Calculated properties

crystal  space group  case  theory  remark  result  measured
YSc5N6  P2/m  -  PBEsol  -  calculated band gap 0.00 eV  -
copper selenophosphate (Cu<sub>3</sub>PSe<sub>4</sub>)  Pmn2<sub>1</sub>  Sn<sub>P</sub>, on 1 of 4 sublattice sites  r²SCAN-L  doubtful  calculated widest gap near the Fermi level 0.206 eV  undoped Cu3PSe4 (Pmn21): band gap = 1.35 eV (optical band gap)
Ag<sub>3</sub>Au<sub>7</sub>Sn<sub>2</sub>  P2/m  -  r²SCAN  -  density of states within about 0.4 eV of the Fermi level 0.345 states/eV per atom  -
La6SiGe2Se3  P-1  P substituting for Ge, 1 in 6  PET-OMat-S (machine-learned potential)  -  substitution energy -1.89 eV  -
Ca<sub>2</sub>Ge<sub>3</sub>Ir<sub>4</sub>Zn  C222  Si<sub>Ge</sub> (5-fold site), on 1 of 9 sublattice sites  HSE06  -  substitution energy -0.83 eV  -
BaPd<sub>8</sub>Pt<sub>4</sub>  C2/m  neutral Pt<sub>i</sub>, 26-atom cell, chemical potentials of the pure elements  MS-B86bl  doubtful: it includes the strain energy of another functional's geometry  formation energy 1.78 eV  -
body-centered cubic molybdenum  -  Ti<sub>Mo</sub>, on 1 of 32 sublattice sites  HSE06  doubtful  substitution energy -0.89 eV  -
HfNi<sub>2</sub>Si<sub>2</sub>  I4/mmm  Bi<sub>Hf</sub>, on 1 of 5 sublattice sites  PET-OMat-S (machine-learned potential)  -  substitution energy 4.05 eV  -